DFT results

PET-OMAD-S (machine-learned potential) run on dolomite CaMgC2O6 [R-3] (remark: without LO-TO splitting) finished: ω_max(Γ) = 1426 cm^-1; vs experiment: highest zone-centre phonon = 1441 cm⁻¹ (295 K, Raman)
PET-OMAD-S (machine-learned potential) run on LiNbO3-type LiOsO3 (remark: without LO-TO splitting) finished: ω_max(Γ) = 686 cm^-1